Crystal; Symmetry; Case; Functional; Remark; Result; measured
VSeTe; P-3m1; -; PBE+D3(BJ); -; "volumetric mass density 6.559 g/cm³; average nearest-neighbor distance 2.548 Å; unit-cell edge length a 3.415 Å; cell length c 12.91 Å; average of the 6 shortest interatomic distances from the V site 2.585 Å"; -
Sn2In2Pd; I4mm; -; DFT-PBEsol; -; "volumetric mass density 8.391 g/cm³; average nearest-neighbor distance 3.017 Å; unit-cell edge length a 3.272 Å; cell length c 21.20 Å; average of the 14 shortest interatomic distances from the Pd site 3.144 Å"; -
MoRuN2; P-3m1; -; DFT-PBEsol; -; "volumetric mass density 9.653 g/cm³; average nearest-neighbor distance 2.143 Å; unit-cell edge length a 2.859 Å; cell length c 5.468 Å; average of the 6 shortest interatomic distances from the Ru site 2.143 Å"; -
TiO2; Fd-3m; -; DFT (LDA); -; "volumetric mass density 1.875 g/cm³; average nearest-neighbor distance 1.791 Å; unit-cell edge length a 8.271 Å; average of the 4 shortest interatomic distances from the Ti site 1.791 Å"; TiO2 (rutile, P42/mnm): density = 4.26 g/cm³ (specific gravity)
MnP-type PdSi; Pnma; -; DFT-PBEsol; -; "volumetric mass density 7.686 g/cm³; average nearest-neighbor distance 2.429 Å; unit-cell edge length a 5.543 Å; lattice parameter b 3.446 Å; cell length c 6.085 Å; average of the 10 shortest interatomic distances from the Pd site 2.650 Å"; density = 7.69 g/cm³, a = 5.65, b = 3.4, c = 6.15 Å (powder, X-ray diffraction, on the paper's own axes)
3C-SiC; -; +2% [110] uniaxial strain; DFT-PBEsol; -; "volumetric mass density 3.172 g/cm³; average nearest-neighbor distance 1.889 Å; shortest C–X distance (X in the first shell) 1.889 Å; maximum first-shell bond length around carbon 1.904 Å; ⟨ε_⊥⟩ -0.317 %"; unstrained SiC (3C, F-43m): density = 3.22 g/cm³ (300 K)
Mg4HgTe5; Imm2; -; DFT-PBE; -; "volumetric mass density 4.450 g/cm³; average nearest-neighbor distance 2.822 Å; unit-cell edge length a 4.637 Å; cell length c 6.520 Å; average of the 4 shortest interatomic distances from the Mg site 2.819 Å"; -
NiSi2; Fm-3m; +1.2% uniaxial strain along [001]; DFT-PBE; -; "volumetric mass density 4.721 g/cm³; average nearest-neighbor distance 2.359 Å; shortest Ni–X distance (X in the first shell) 2.359 Å; maximum first-shell bond length around nickel 2.359 Å; ⟨ε_⊥⟩ -0.498 %"; unstrained NiSi2 (Fm-3m): density = 4.8 g/cm³ (300 K)
AlTlNP; R3m; -; DFT-PBEsol; -; "volumetric mass density 6.691 g/cm³; average nearest-neighbor distance 2.177 Å; unit-cell edge length a 3.076 Å; cell length c 25.11 Å; average distance from the Tl site to the atoms in its nearest-neighbour shell 2.530 Å"; -
TaAlO4; P-6m2; -; PBE+D3(BJ); -; "volumetric mass density 6.674 g/cm³; average nearest-neighbor distance 2.016 Å; unit-cell edge length a 2.924 Å; cell length c 18.28 Å; average of the 3 shortest interatomic distances from the O site 2.017 Å"; TaAlO4 (alumotantite, Pbcn): density = 7.47 g/cm³
ordered AlP0.25As0.75; Pc; -; DFT-PBE; -; "volumetric mass density 3.299 g/cm³; average nearest-neighbor distance 2.435 Å; unit-cell edge length a 6.951 Å; lattice parameter b 8.036 Å; cell length c 6.950 Å; conventional unit cell angle β 109.4 deg"; -
Be4CdS3Se2; R3m; -; DFT-r2SCAN; -; "volumetric mass density 3.820 g/cm³; average nearest-neighbor distance 2.164 Å; unit-cell edge length a 3.644 Å; cell length c 45.64 Å; average of the 4 shortest interatomic distances from the Be site 2.197 Å"; -
HfZnF6; Fm-3m; -; DFT-PBE; -; "volumetric mass density 4.432 g/cm³; average nearest-neighbor distance 2.015 Å; unit-cell edge length a 8.125 Å; average of the 6 shortest interatomic distances from the Zn site 2.053 Å"; -
CrTaN2; P3m1; AFM stacking of FM (10-10) layers; DFT-PBEsol; -; "volumetric mass density 9.665 g/cm³; average nearest-neighbor distance 1.946 Å"; -
PtHfSi2; Pmmm; -; DFT-PBEsol; -; "volumetric mass density 11.75 g/cm³; average nearest-neighbor distance 2.699 Å; unit-cell edge length a 3.624 Å; lattice parameter b 4.000 Å; cell length c 4.189 Å; average of the 12 shortest interatomic distances from the Hf site 2.788 Å"; -
Pb3BiCs2; R-3m; -; DFT-r2SCAN; -; "volumetric mass density 7.794 g/cm³; average nearest-neighbor distance 3.632 Å; unit-cell edge length a 6.852 Å; cell length c 17.24 Å; average of the 16 shortest interatomic distances from the Cs site 4.099 Å"; -
Gd2O2Se; P-3m1; -; DFT-PBEsol; -; "volumetric mass density 8.056 g/cm³; average nearest-neighbor distance 2.431 Å; unit-cell edge length a 3.854 Å; cell length c 6.818 Å; average of the 4 shortest interatomic distances from the Gd site 2.298 Å"; a = 3.891, c = 6.883 Å (single crystal, single-crystal diffraction)
ordered Sn0.1Ge0.1Si0.8C; R3m; -; DFT-PBEsol; -; "volumetric mass density 4.043 g/cm³; average nearest-neighbor distance 1.896 Å; unit-cell edge length a 3.142 Å; cell length c 77.27 Å; average of the 4 shortest interatomic distances from the Ge site 1.955 Å"; -
MnS; P6_3/mmc; -; DFT-PBEsol; not the ground state; "volumetric mass density 5.818 g/cm³; average nearest-neighbor distance 2.320 Å; unit-cell edge length a 3.172 Å; cell length c 5.698 Å; average of the 6 shortest interatomic distances from the Mn site 2.320 Å"; MnS (α, Fm-3m): density = 4.053 g/cm³ (299 K, synthetic, X-ray lattice constant)
NiCo3Si8; Cmmm; -; DFT (LDA); -; "volumetric mass density 5.181 g/cm³; average nearest-neighbor distance 2.277 Å; unit-cell edge length a 7.484 Å; lattice parameter b 10.57 Å; cell length c 3.730 Å; average of the 8 shortest interatomic distances from the Ni site 2.310 Å"; -
SnBaSe2Te; R3m; -; rVV10; -; "volumetric mass density 5.552 g/cm³; average nearest-neighbor distance 3.169 Å; unit-cell edge length a 4.805 Å; cell length c 24.30 Å; average of the 3 shortest interatomic distances from the Ba site 3.269 Å"; -
ordered Zr0.25Hf0.75Si; Cmc2_1; -; DFT-r2SCAN; -; "volumetric mass density 8.985 g/cm³; average nearest-neighbor distance 2.579 Å; unit-cell edge length a 7.554 Å; lattice parameter b 10.49 Å; cell length c 6.895 Å; average of the 7 shortest interatomic distances from the Hf site 2.753 Å"; -
VSiC2; P6_3mc; -; DFT-r2SCAN; -; "volumetric mass density 3.917 g/cm³; average nearest-neighbor distance 1.905 Å; unit-cell edge length a 3.100 Å; cell length c 10.50 Å; average of the 4 shortest interatomic distances from the V site 1.955 Å"; -
Al3CoWTi; Amm2; -; DFT-PBEsol; -; "volumetric mass density 7.280 g/cm³; average nearest-neighbor distance 2.648 Å; unit-cell edge length a 3.885 Å; lattice parameter b 3.724 Å; cell length c 11.71 Å; average of the 12 shortest interatomic distances from the W site 2.720 Å"; -